With N12, we obtain for Sr2P2O7 (strontium pyrophosphate) (#12) a computed band gap of 5.3 eV. Calculations on Ga3 Ti5 (#140) with HISS yield a computed band gap of 0.0 eV. With BEEF-vdW, we obtain for BaTa2O6 (P-31m) a computed band gap of 4.4 eV. Experimentally, BaTa2O6 (orthorhombic) has a band gap of 4.1 eV. With HSE06, we obtain for the (100) surface of SrZnAsF (P4/nmm) (6.1 Å film) a computed band gap of 1.2 eV. Calculations on Al1 Br6 Ga1 Pb1 (#146) with LDA yield a computed band gap of 2.4 eV. With BEEF-vdW, we obtain for the (10-10) Au1 Mg4 Pt1 Rh2 surface (#166) (3.8 Å film) a computed band gap of 0.0 eV. Calculations on the (110) B2 ScAu surface (14.2 Å film) with HSEsol yield a computed band gap of 0.0 eV. Experimentally, bulk ScAu (CsCl type, Pm-3m) has a band gap of 0 eV (a metal, no gap). Calculations on the (100) surface of CrCuAl (P4/nmm) (8.8 Å film) with r2SCAN+rVV10 yield a computed band gap of 0.0 eV. With M06-HF, we obtain for Ba1 Pb3 Se4 (#123) a computed band gap of 6.6 eV. With HSE06, we obtain for the (110) Ga2 Rh3 V1 surface (#123) (4.0 Å film) a computed band gap of 0.0 eV. Calculations on YAlO3 (yttrium orthoaluminate) (#26) with N12 yield a computed band gap of 4.5 eV. With LDA, we obtain for the (010) Ir2 Pt1 surface (#63) (11.6 Å film) a computed band gap of 0.0 eV. Calculations on N1 Sc2 Sn1 (#194) with r²SCAN yield a computed band gap of 0.0 eV. Calculations on Al1 O3 Sn1 (#162) with HSE06 yield a computed band gap of 3.5 eV. Calculations on the (110) Co1 Ga1 Ti2 surface (#123) (9.8 Å film) with AM05 yield a computed band gap of 0.0 eV. With HSE06, we obtain for Nb4CoNi5Al2 (Amm2) a computed band gap of 0.0 eV. With HISS, we obtain for the (111) vacancy-ordered double perovskite potassium hexachlorotitanate surface (22.5 Å film) a computed band gap of 4.2 eV. Calculations on Ag1 Sc1 Zn2 (#216) with MS-B86bl yield a computed band gap of 0.0 eV. Calculations on the (110) surface of VMo (Fd-3m) (8.6 Å film) with r2SCAN+D3(BJ)-ATM yield a computed band gap of 0.0 eV. With r²SCAN, we obtain for a slab cut parallel to the (010) plane of Ba2 In1 P1 Pb1 (about 10 Å thick (on the ordered crystal's own axes)) a computed band gap of 0.2 eV. With HISS, we obtain for the (100) Pb3 Se4 Sn1 surface (#139) (12.1 Å film) a computed band gap of 1.4 eV. Calculations on As4 Ba2 Ga2 Mg1 (#12) with WC yield a computed band gap of 0.0 eV. With PBEsol, we obtain for the (110) B3 lithium chloride surface (15.4 Å film) a computed band gap of 5.8 eV. When bulk LiCl (Fm-3m) is measured, the band gap is 9.4 eV. Calculations on Ag2 Co3 Ni1 Sb8 (#8) with HSE06 yield a computed band gap of 0.0 eV.